Computed values

When rhombohedral CdTiO3 (gap: HSE06) is calculated with the Bethe-Salpeter equation (on r²SCAN's bands), the binding energy of the lowest singlet exciton by the Bethe-Salpeter equation is 0.583 eV, the height of the first bright exciton above the lowest singlet is 0.000 meV, the total oscillator strength of the first bright exciton is 0.19 per nm³, the best-polarised oscillator strength of the first bright exciton is 0.3 per nm³ and the height of the lowest singlet exciton above the lowest triplet is 110.0 meV. We ran r²SCAN+rVV10 on BaBiCuS3 in Cmcm and found that its shear modulus is 27 GPa and its Young's modulus is 69 GPa. We ran PBE on OsSbSe in P213 and found that its volume is 20.5 Å³/atom. We ran r²SCAN on TbErCl6 in P-3 and found that its formation energy is -2.60 eV/atom. We ran r²SCAN on CaAl2SiO6 in P-1 and found that its net magnetic moment is 0.00 μB/atom. When ZrNI in P4/nmm is calculated with r²SCAN+rVV10, the computed band gap is 2.10 eV. When CsNaFe2O4 in Pma2 is calculated with r²SCAN, the net magnetic moment is 0.00 μB/atom. When MnBr2·2H2O in C2/m is calculated with r²SCAN+rVV10, the density is 3.25 g/cm³, the energy above competing phases is 0 meV/atom and the cohesive energy is 3.52 eV/atom. Measurements on it find a density of 3.102 g/cm³ (single crystal, 298 K, X-ray density, X-ray Weissenberg). When MgFe(SO4)2 in C2/m is calculated with r²SCAN+U, the density is 3.33 g/cm³ and the energy above competing phases is -3 meV/atom. When cubic RbCaF3 is calculated with r²SCAN, the volume is 17.6 Å³/atom. In experiments on RbCaF3 (Pm-3m), the volume is 17.56 Å³/atom (diffraction). We ran r²SCAN on BeWO4 in P3121 and found that its formation energy is -2.49 eV/atom. We ran r²SCAN+rVV10, harmonic on Cs2AgBiF6 in Fm-3m and found that its lowest optical phonon at Γ (negative if imaginary) by r2SCAN is -21 cm⁻¹, its highest phonon at Γ without the LO shift by r2SCAN is 468 cm⁻¹, its lowest phonon among the waves that double the cell (negative if imaginary) by r2SCAN is 15 cm⁻¹, its most imaginary phonon (negative, or 0 if there is none) by r2SCAN is -21 cm⁻¹, its top of the phonon spectrum by r2SCAN is 468 cm⁻¹ and its frequency of the octahedra's tilt (negative if imaginary) by r2SCAN is -21 cm⁻¹. When AlWO4 in Pmmm is calculated with r²SCAN, the largest atomic moment is 0.20 μB, the magnetisation is 0.00 T, the size of the spin polarisation at Fermi level is 0.0 % and the lead of parallel spins over the best other order is -18 meV per magnetic atom. We ran r²SCAN on Lu3InO6 in R3 and found that its volume is 13.4 Å³/atom. We ran DD-r²SCANH with spin-orbit coupling on cubic Hf3N4 and found that its computed band gap is 1.84 eV. Measurements on it find a band gap of 1.8 eV (cubic (c-Hf3N4)). When Ni2TaTe3 in P21/m is calculated with r²SCAN+rVV10, the density is 8.28 g/cm³, the energy above competing phases is 2 meV/atom, the cohesive energy is 4.66 eV/atom and the states at Fermi level is 0.38 per eV per atom. When Zr3Se2Br6 in P-3m1 is calculated with r²SCAN+rVV10 (remark: the magnetic order is undecided), the largest atomic moment is 0.18 μB, the magnetisation is 0.04 T, the size of the spin polarisation at Fermi level is 19 % and the lead of parallel spins over the best other order is 0.0 meV per magnetic atom. We ran r²SCAN+U on Rb2CoO3 in C2/m and found that its formation energy is -1.37 eV/atom. We ran r²SCAN on Na2PdSe2 in Cmc21 and found that its volume is 22.5 Å³/atom. When Cr2SiO4 in Fddd is calculated with G₀W₀@r²SCAN, the least direct gap within one spin by G0W0 from r2SCAN is 4.04 eV, the splitting of the conduction edge between the spins by G0W0 from r2SCAN is 0.00 eV, the band gap by G0W0 from r2SCAN is 4.00 eV and the splitting of the valence edge between the spins by G0W0 from r2SCAN is 0.00 eV. When K2TaBr6 in I4/mmm is calculated with r²SCAN, the largest atomic moment is 0.60 μB, the magnetisation is 0.00 T and the lead of parallel spins over the best other order is -6 meV per magnetic atom. When LiMgGaH6 in P-1 is calculated with r²SCAN, the net magnetic moment is 0.00 μB/atom. When AgAlSiTe4 in I-4 is calculated with r²SCAN, the volume is 31.3 Å³/atom. When LiFeS2 in I222 is calculated with r²SCAN, the formation energy is -0.90 eV/atom.